Q: What does PBE+U give for tetragonal Gd$_2$FeRh$_5$C$_2$ [P4/mbm]?
A: The net magnetic moment is 1.04 μB per atom.

Q: What does PBEsol give for tetragonal Pb$_2$BiVO$_6$ [P4/mmm] (remark: not the ground state)?
A: The net magnetic moment is 0.10 μB per atom.

Q: What does RPBE give for orthorhombic Y$_2$Fe$_2$AlSb [Amm2]?
A: The net magnetic moment is 0.46 μB per atom.

Task: estimate the PBE result for Co2Rh [P-3m1].
Answer: net magnetic moment 1.36 μB per atom

Task: estimate the r2SCAN result for orthorhombic MnFeCo$_2$Ni$_4$ [Pmm2].
Answer: net magnetic moment 1.61 μB per atom

Q: What does PBEsol give for tetragonal MnFeNi$_6$ [P4/mmm] (-1% biaxial strain parallel to (001))?
A: The net magnetic moment is 1.19 μB per atom.

Q: What does r2SCAN give for RbK2VF7 [#127]?
A: The net magnetic moment is 0.09 μB per atom.

Task: estimate the PBE result for hexagonal BaVSe3 [P63/mmc] (+2% biaxial strain in the (0001) plane, other dimensions held) (remark: doubtful: the k-mesh, or the interpolation on it, may be too coarse).
Answer: net magnetic moment 0.16 μB per atom

Q: What does PBE+U give for orthorhombic LiFeF$_3$ [Cmc2$_1$]?
A: The net magnetic moment is 0.00 μB per atom.

Q: What does PBE give for stannite-type Cu$_2$MnSnS$_4$ (biaxially strained by +1.5% in the (100) plane, cell otherwise fixed)?
A: The net magnetic moment is 0.62 μB per atom.
Experiment gives unstrained Cu2MnSnS4 (I-42m) a saturation moment per atom of 0.5875 μB (in a saturating field, 1.4 K, vibrating-sample magnetometry).

Q: What does BLYP give for hexagonal NbMoCo$_6$ [P$\bar{6}$m2]?
A: The net magnetic moment is 0.20 μB per atom.

Task: estimate the AM05 result for L10 FePt [P4/mmm] (external pressure of 10 GPa).
Answer: net magnetic moment 1.56 μB per atom
Measurements on FePt (P4/mmm) at ambient pressure find a net moment of 1.7 μB/atom.

Q: What does TPSS give for LaMn2Ge2 [I4/mmm]?
A: The net magnetic moment is 0.84 μB per atom.
In experiments on LaMn2Ge2 (I4/mmm), the saturation moment per atom is 0.62 μB (single crystal, 0 K, magnetization).

Task: estimate the PBEsol result for MnFePt6 [P4/mmm].
Answer: net magnetic moment 1.10 μB per atom

Task: estimate the PBEsol result for tetragonal Fe$_6$CoPtNi$_2$ [P4mm].
Answer: net magnetic moment 1.91 μB per atom

Q: What does LAK give for trigonal CoPdCu [P$\bar{3}$m1] (+0.75% biaxial strain parallel to (0001))?
A: The net magnetic moment is 0.72 μB per atom.

Q: What does PBEsol give for monoclinic FeNiB$_2$ [P2$_1$/c]?
A: The net magnetic moment is 0.05 μB per atom.

Q: What does LDA give for Sr2FeNiO6 [Fm-3m]?
A: The net magnetic moment is 0.44 μB per atom.
When SrFe0.5Ni0.5O3 (alloy, Pm-3m) is measured, the saturation moment per atom is 0.36 μB (5 K, SQUID magnetometry).

Task: estimate the PBE result for monoclinic Co$_2$PtNi [C2/m].
Answer: net magnetic moment 1.10 μB per atom

Task: estimate the LDA result for B2 TiCu.
Answer: net magnetic moment 0.21 μB per atom

Q: What does PBEsol give for tetragonal HfVS$_4$ [P$\bar{4}$m2]?
A: The net magnetic moment is 0.17 μB per atom.

Task: estimate the revTPSS result for tetragonal Fe$_2$Pt$_3$Ni$_3$ [P4mm].
Answer: net magnetic moment 1.17 μB per atom

Q: What does WC give for ReFeCoNi [Pmmm] (remark: not the ground state)?
A: The net magnetic moment is 0.30 μB per atom.

Q: What does PBE+U give for orthorhombic Ca$_4$FeVO$_8$ [Cmmm]?
A: The net magnetic moment is 0.00 μB per atom.

Q: What does r2SCAN give for TiSiN [I41md] (-0.8% biaxial strain in the (001) plane)?
A: The net magnetic moment is 0.29 μB per atom.

Q: What does PBE give for cubic Fe$_7$Ni [Im$\bar{3}$m] (uniaxial strain ∥ [110]: +3%)?
A: The net magnetic moment is 2.29 μB per atom.

Q: What does PBE+U give for monoclinic CaFeNbO$_5$ [Cc]?
A: The net magnetic moment is 0.00 μB per atom.

Q: What does HSE06 give for H4FeO2Cl2 [C2/m] (+1% biaxial strain in the (010) plane)?
A: The net magnetic moment is 0.44 μB per atom.
In the lab, unstrained H4FeO2Cl2 (C2/m) shows a saturation moment per atom of 0.4722 μB (in a saturating field, 4 K, static-field magnetization).

Q: What does r2SCAN give for L10 FePd (ferromagnetic)?
A: The net magnetic moment is 1.72 μB per atom.
Measurements on Fe0.5Pd0.5 (alloy, Fm-3m) find a saturation moment per atom of 1.604 μB.

Q: What does PBE give for InGaCuO4 [R3m] (-0.75% uniaxial strain along [11-20])?
A: The net magnetic moment is 0.14 μB per atom.

Q: What does r2SCAN give for Na4AuCoO5 [Cmcm]?
A: The net magnetic moment is 0.00 μB per atom.

Task: estimate the PBE result for orthorhombic SnFeGe [Ima2] (ferromagnetic).
Answer: net magnetic moment 0.47 μB per atom